r2SCAN meta-GGA run on Lu2Rh9B6 (lutetium rhodium boride) (P6/mmm) finished: density = 9.84 g/cm³, energy above competing phases = 1 meV/atom, cohesive energy = 6.25 eV/atom, states at Fermi level = 0.17 per eV per atom
r2SCAN meta-GGA run on lithium metatitanate (Imm2) finished: volume = 8.6 Å³/atom; vs experimental value: Li2TiO3 (C2/c): volume = 8.86 Å³/atom (diffraction)
DFT (PBE) run on Sc2Zr3AgSb3 (scandium zirconium silver antimonide) (P63/mcm) finished: density = 7.10 g/cm³, energy above competing phases = 59 meV/atom, cohesive energy = 4.80 eV/atom, states at Fermi level = 0.81 per eV per atom
r²SCAN+U run on Cs2FeO(PO4) (Ama2) finished: calculated band gap = 3.34 eV
r²SCANh run on Zn2AlPN4 (I-42m) finished: calculated band gap = 3.78 eV
r²SCAN+rVV10 run on Rb2TlAuS2 (rubidium thallium gold sulfide) (C2) finished: calculated least direct gap = 2.19 eV
optB86b-vdW run on Pb2O3 (R3c) finished: net magnetic moment = 0.00 μB/atom
r²SCAN+U run on KNiMnF6 (potassium nickel manganese fluoride) (Imma) finished: volume = 14.9 Å³/atom
r²SCAN+rVV10 run on K2CuSb (Cmcm) finished: density = 3.45 g/cm³, energy above competing phases = 30 meV/atom, cohesive energy = 2.58 eV/atom
r²SCAN+rVV10 run on MgAl2SnAs4 (magnesium aluminum tin arsenide) (I-4) finished: formation energy = -0.49 eV/atom
HSE06 hybrid DFT run on BiGa3S6 (bismuth gallium sulfide) (R3) finished: calculated band gap = 2.15 eV
DD-RSH-CAM with spin-orbit coupling run on Na8P2Se (Immm) finished: calculated excess of the least direct gap over the band gap by DD-RSH-CAM = 0.05 eV
r²SCAN+D4 run on (H2S2)(Br2) (P-1) finished: net magnetic moment = 0.00 μB/atom
DFT (PBE) run on Sc3Ti3Al2Ge2 (scandium titanium aluminum germanide) (Pmm2) finished: largest atomic moment = 0.73 μB, magnetisation = 0.00 T, size of the spin polarisation at Fermi level = 0.0 %, lead of parallel spins over the best other order = -11 meV per magnetic atom
HSE06 hybrid DFT run on TlCuZrTe3 (Cmcm) finished: calculated band gap = 0.27 eV
r²SCANh run on Na2CuAs (sodium copper arsenide) (Cmcm) finished: formation energy = -0.49 eV/atom